Calculated properties

formula & space group & system & theory & remark & highest-frequency Γ mode without LO–TO splitting [1/cm] & experiment \\
\hline
3R-molybdenum disulfide & R3m & -1.5% biaxial strain parallel to (0001) & SevenNet-l3i5+D3(BJ) (machine-learned potential) & without LO-TO splitting & 463 & unstrained MoS2 (P63/mmc): highest zone-centre phonon = 470 cm⁻¹ (300 K, infrared reflectivity) \\
GaAlNP & Pmm2 & - & PET-OMat-S (machine-learned potential) & without LO-TO splitting & 547 & - \\
cubic cesium lead bromide & - & - & r²SCAN & without LO-TO splitting & 93 & - \\
CaTiO3 (calcium titanate) & R3m & with the lattice vectors of SrTiO3 & GGA-PBEsol & without LO-TO splitting & 598 & - \\
ordered Sn0.25Si0.75O2 & P3m1 & - & rigid-ion Morse (force field) & without LO-TO splitting & 1134 & - \\
SrTiO3 & P4mm & on the lattice of BaTiO3 & RPBE+U & without LO-TO splitting & 632 & unstrained SrTiO3 (cubic perovskite, Pm-3m): highest zone-centre phonon = 544 cm⁻¹ (single crystal, 300 K, infrared ellipsometry) \\
NbSi2CGe2 & Imm2 & - & PET-OMat-S (machine-learned potential) & without LO-TO splitting & 784 & - \\
Sc3Tl & Pm-3m & - & GGA-PBE & without LO-TO splitting & 218 & - \\
ordered Ga0.5Al0.5N & R3m & +3% biaxial strain parallel to (11-20) & PET-MAD-S 1.6 (machine-learned potential) & without LO-TO splitting & 674 & - \\
Y2CdSe4 & P3m1 & - & LDA & without LO-TO splitting & 323 & - \\
Ni3Cu4 & I4/mmm & - & MACE-MPA-0 (machine-learned potential) & without LO-TO splitting & 256 & - \\
B2 MgSc & - & +2% strain along the [110] axis, no transverse cell relaxation & r²SCAN & without LO-TO splitting & 271 & - \\
ZrSiGe2 & P3m1 & - & PET-OMat-S (machine-learned potential) & without LO-TO splitting & 324 & - \\
TiCo2Al & P4/mmm & -2.4% strain along the [001] axis, no transverse cell relaxation & GGA-PBEsol & without LO-TO splitting & 433 & - \\
HgZnSTe & P3m1 & - & Stillinger-Weber (force field) & without LO-TO splitting & 400 & - \\
Cs4SeS4 & P-43m & (111)-plane biaxial strain: +4.5%, cell clamped out of plane & GGA-PBEsol & without LO-TO splitting & 270 & - \\
W2MoSi6 & C222 & +3% biaxial strain parallel to (001) & GGA-PBE & without LO-TO splitting & 412 & - \\
InBN2 & P-6m2 & - & rev-vdW-DF2 & without LO-TO splitting & 874 & - \\
TlPbI3 (thallium lead iodide) & Pm-3m & at 6 GPa & PET-MAD-S 1.6 (machine-learned potential) & without LO-TO splitting & 164 & - \\
InSe (indium monoselenide) & - & two-dimensional crystal & LDA & without LO-TO splitting & 233 & - \\
Co4ZnGe3 & R3 & - & MACE-MPA-0 (machine-learned potential) & without LO-TO splitting & 281 & - \\
Ga2AlN2Sb & I-4m2 & - & PET-MAD-S 1.6 (machine-learned potential) & without LO-TO splitting & 695 & - \\
hcp Sc & P63/mmc & +0.75% biaxial strain in the (10-10) plane & MACE-MPA-0 (machine-learned potential) & without LO-TO splitting & 219 & unstrained Sc (P63/mmc): highest zone-centre phonon = 230.5 cm⁻¹ (inelastic neutron scattering) \\
Ca2SnO4 (calcium orthostannate) & Pbam & - & rigid-ion Morse (force field) & without LO-TO splitting & 724 & - \\
AlNbO4 & Cmmm & -1% biaxial strain in the (001) plane & GGA-PBE & without LO-TO splitting & 822 & - \\
ordered HgSe0.5Te0.5 & P3m1 & - & GGA-PBE & without LO-TO splitting & 147 & - \\
Hf3Ti3C4 & P3m1 & - & MACE-MPA-0 (machine-learned potential) & without LO-TO splitting & 603 & - \\
MgCdS2 & R-3m & - & GGA-PBE & without LO-TO splitting & 273 & - \\
Ca2PbO4 (calcium plumbate) & Pbam & - & GGA-PBEsol & without LO-TO splitting & 538 & - \\
CrNbN2 & P4/mmm & - & MACE-MPA-0 (machine-learned potential) & without LO-TO splitting & 445 & - \\
NbS2 (niobium disulfide) & - & two-dimensional crystal, biaxial in-plane strain ε = +2% & GGA-PBEsol & without LO-TO splitting & 375 & - \\
AuCuSn2 & P-3m1 & - & GGA-PBEsol & without LO-TO splitting & 210 & - \\